Simulation summary

Crystal  Space group  Case  Functional  Remark  Result  experiment
CsInW2O8  P-3m1  -  PET-OMat-S (machine-learned potential)  -  shear modulus (Hill average) 18.59 GPa; Young's modulus (Hill average) 44.88 GPa; elastic constant C11 70.76 GPa; elastic constant C12 27.90 GPa; elastic constant C13 12.32 GPa; elastic constant C33 23.71 GPa  -
CuAl2-type Ta2Ni  -  +3% biaxial strain in the (001) plane, other dimensions held  HSE  -  computed band gap 0.00 eV  unstrained Ta2Ni (C16, I4/mcm): band gap = 0 eV (a metal, no gap)
monoclinic In3Al2GaSb6  C2/m  -  r²SCAN  -  energy of formation 0.00 eV per atom  -
hexagonal ordered Mg0.5Cd1.5Pd  P6/mmm  -  r²SCAN+SOC  -  density of states within about 0.2 eV of the Fermi level 0.377 states/eV per atom  -
orthorhombic ordered Ga0.75Al0.25P0.5Sb0.5  Cmm2  -  B3LYP  -  lowest optical phonon at the zone centre (negative if imaginary) 76.67 cm⁻¹  -
Pd3Ag3Sn2  P-6m2  -  r²SCAN  -  energy of formation -0.21 eV per atom  -
cubic HfIn6  Fm-3m  -  HSE  -  energy of formation -0.06 eV per atom  -
orthorhombic Zr2CB  Pmma  -  HSE  -  computed band gap 0.00 eV  -
orthorhombic Si7C  Pmm2  +1.2% uniaxial strain along [010]  PET-MAD-S 1.6 (machine-learned potential)  -  energy relative to the unstrained cell 1.270 meV/atom; uniaxial stress, positive in tension 2.065 GPa  -
tetragonal BaSc2As2  I4/mmm  -  optB86b-vdW  -  energy of formation -1.11 eV per atom  -
monoclinic In2SnBi2  C2/m  +0.5% biaxial strain in the (100) plane  GGA-PBEsol  without LO-TO splitting  top optical phonon 110 cm⁻¹  -
orthorhombic InAl2P2Sb  Imm2  -  PBE0-1/3  -  computed band gap 2.10 eV  -
orthorhombic ordered Zn0.25Hg0.75Te  Amm2  -  Stillinger-Weber (force field)  without LO-TO splitting  top optical phonon 263 cm⁻¹  -
cubic ordered Cs0.75K0.25Au  Pm-3m  -  B3PW91  -  computed smallest direct gap 2.691 eV  -
tetragonal K2SrMgP2  P-4m2  -  TASK  -  mean electron mass 0.30 electron masses  -
hexagonal GaAl2N3  P63mc  +0.5% biaxial strain in the (0001) plane  GLLB-SC  -  computed smallest direct gap 5.049 eV  GaAl2N3 (alloy, P63mc): band gap = 4.87 eV (film, optical transmittance and reflectance)